Within DFT-r2SCAN, strontium disilicide [Pnma] is found to have an average volume per atom of 25.9 Å^3/atom. In the lab, SrSi2 (P4332) shows a volume of 23.26 Å³/atom (diffraction).

LaPdZn2 [R3m] was studied in r2SCAN+D3(BJ)-ATM, where its average volume per atom equals 20.9 Å^3/atom.